compound	symmetry	case	functional	result	measured
zinc-blende ZnS	F-43m	-2% biaxial strain in the (110) plane	MS-PBEl	average volume per atom 19.6 Å3/atom	unstrained ZnS (F-43m): volume = 19.78 Å³/atom (diffraction)
orthorhombic AgSc₂In	Pmmm, no. 47	-	HSE12s	calculated energy gap 0.00 eV	-
zinc telluride (ZnTe)	-	+1% [111] uniaxial strain	bond-order (force field)	energy difference ΔE with respect to the unstrained lattice 0.581 meV atom⁻¹; uniaxial stress σ (positive in tension) 0.679 GPa	-
hexagonal AuAl	P6/mmm, no. 191	-	DFT (r2SCAN)	D(E) averaged from about 0.2 eV below to about 0.2 eV above EF 0.332 states/eV per atom	-